According to a hybrid's calculation of manganese's light (HSE06 ΔSCF on r2SCAN+U's structure, scaled to measurement), cubic MgNa6Cl8 (space group #225) has an energy of Mn²⁺'s emission of 2.00 eV.
At the a hybrid's calculation of manganese's light (HSE06 ΔSCF on r2SCAN+U's structure, scaled to measurement) level, Ca2ZnGe2O7 (space group P-421m) shows an energy of Mn²⁺'s emission of 2.38 eV.
According to a hybrid's calculation of manganese's light (HSE06 ΔSCF on r2SCAN+U's structure, scaled to measurement), orthorhombic ZnBaCl4 (space group #60) has an energy of Mn²⁺'s emission of 1.99 eV.
According to a hybrid's calculation of manganese's light (HSE06 ΔSCF on r2SCAN+U's structure, scaled to measurement), orthorhombic BiCd2O6P (space group #36) has an energy of Mn²⁺'s emission of 1.93 eV.
At the a hybrid's calculation of manganese's light (HSE06 ΔSCF on r2SCAN+U's structure, scaled to measurement) level, tetragonal ZnCdSiS4 (space group #82) (ion: Mn2+) shows an energy of Mn²⁺'s emission of 1.94 eV.
According to a hybrid's calculation of manganese's light (HSE06 ΔSCF on r2SCAN+U's structure, scaled to measurement), monoclinic CdTaBF10 (space group #14) has an energy of Mn²⁺'s emission of 2.57 eV.
At the a hybrid's calculation of manganese's light (HSE06 ΔSCF on r2SCAN+U's structure, scaled to measurement) level, trigonal Mg2CaF6 (space group #162) shows an energy of Mn²⁺'s emission of 2.46 eV.
At the a hybrid's calculation of manganese's light (HSE06 ΔSCF on r2SCAN+U's structure, scaled to measurement) level, orthorhombic Mg3B2O6 (space group #58) shows an energy of Mn²⁺'s emission of 1.83 eV.
At the a hybrid's calculation of manganese's light (HSE06 ΔSCF on r2SCAN+U's structure, scaled to measurement) level, melilite-type ZnSr2Ge2O7 shows an energy of Mn²⁺'s emission of 2.37 eV.
According to a hybrid's calculation of manganese's light (HSE06 ΔSCF on r2SCAN+U's structure, scaled to measurement), K2CdP2O7 (space group P-421m) has an energy of Mn²⁺'s emission of 2.14 eV.
At the a hybrid's calculation of manganese's light (HSE06 ΔSCF on r2SCAN+U's structure, scaled to measurement) level, monoclinic MgLi2GeO4 (space group #14) shows an energy of Mn²⁺'s emission of 2.27 eV.
According to a hybrid's calculation of manganese's light (HSE06 ΔSCF on r2SCAN+U's structure, scaled to measurement), tetragonal ZnBaBr4 (space group #88) has an energy of Mn²⁺'s emission of 2.29 eV.
According to a hybrid's calculation of manganese's light (HSE06 ΔSCF on r2SCAN+U's structure, scaled to measurement), melilite-type ZnBa2Ge2O7 has an energy of Mn²⁺'s emission of 2.30 eV.
At the a hybrid's calculation of manganese's light (HSE06 ΔSCF on r2SCAN+U's structure, scaled to measurement) level, monoclinic Cd(OH)2·H2O (space group #11) shows an energy of Mn²⁺'s emission of 1.67 eV.
According to a hybrid's calculation of manganese's light (HSE06 ΔSCF on r2SCAN+U's structure, scaled to measurement), triclinic ZnPb3P5O9N5 (space group #1) has an energy of Mn²⁺'s emission of 2.04 eV.
According to a hybrid's calculation of manganese's light (HSE06 ΔSCF on r2SCAN+U's structure, scaled to measurement), monoclinic MgH2Se2O6 (space group #14) has an energy of Mn²⁺'s emission of 1.59 eV.